According to PBEsol, ZrSi₂O₆ [C2/m, No. 12] has a calculated smallest valence-to-conduction band gap at the same k-point of 3.833 eV.
At the HSE06 level, LaTaN2Te [P4mm] shows a calculated smallest valence-to-conduction band gap at the same k-point of 1.325 eV.
According to M05-2X, Mg3Te2S [Cc] (+1.5% biaxial strain in the (001) plane, other dimensions held) has a calculated smallest valence-to-conduction band gap at the same k-point of 5.008 eV.
At the EAM (force field) level, Heusler AlCo₂Ta (-0.75% biaxial strain in the (001) plane) (remark: without LO-TO splitting) shows a top zone-centre optical mode of 279 cm⁻¹.
Measurements on In0.75Ga0.25P (P63mc) find a band gap of 1.6 eV (nanostructure, 10 K, photoluminescence assigned to band-to-band emission). At the PBEsol level, GaIn₃P₄ [P4̄m2, No. 115] shows a calculated smallest valence-to-conduction band gap at the same k-point of 0.703 eV.
At the MACE-MPA-0 (machine-learned potential) level, LiRu2B2 [P4/mbm] (remark: without LO-TO splitting) shows a top zone-centre optical mode of 690 cm⁻¹.
According to HSEsol, CdPt₃O₆ [Cmmm, No. 65] (on the lattice of Pt3ZnO6) has a calculated energy gap of 1.33 eV.
According to PBEsol, Ag₂SiSe₃ [Cmc2₁, No. 36] has an enthalpy of formation of -0.22 eV/atom.
According to r2SCAN, AlRb₂F₆ [P3̄m1, No. 164] (on the lattice of K2AlF6) has a D(E) averaged from about 0.2 eV below to about 0.2 eV above E_F of 1.541 states/eV per atom.
According to r2SCAN, In₅NP₂As₂ [R3m, No. 160] (-2.4% biaxial strain in the (0001) plane) (remark: without LO-TO splitting) has a top zone-centre optical mode of 512 cm⁻¹.
According to LDA, InAsS [P2₁/m, No. 11] has a volume per atom of 20.6 Å³/atom.
According to r²SCAN+D3(BJ)-ATM, ilmenite-type ZnGeO₃ [R3̄, No. 148] has a volume per atom of 9.8 Å³/atom.